First-principles data

CsNaS (R-3m) | DFT-HSE06 | mean atomic volume: 35.5 Å³/atom; vs experiment: CsNaS (P4/nmm): volume 30.43 Å³/atom (diffraction)
ordered Ba0.25Sr0.5Ca0.25O (Cmmm) | SCAN+rVV10 | mean atomic volume: 17.1 Å³/atom
SrAuSb (P-6m2) | DFT-r2SCAN | mean atomic volume: 28.3 Å³/atom; vs experiment: SrAuSb (P63/mmc): volume 27.40 Å³/atom (diffraction)
Sn3PbGe2Si2 (C2) | PET-OMAD-S (machine-learned potential) | mean atomic volume: 28.1 Å³/atom
Ag2HgSnSe2Te2 (Fmm2) | DFT-r2SCAN | mean atomic volume: 31.0 Å³/atom
Pd2PtAl (P4/mmm) | DFT (LDA) | mean atomic volume: 14.0 Å³/atom
Tl2ZrCl4IBr (Cm), +4.5% biaxial strain in the (001) plane | DFT-r2SCAN | mean atomic volume: 33.7 Å³/atom
Li4Sr3SnGeN6 (Cm) | optB88-vdW | mean atomic volume: 14.2 Å³/atom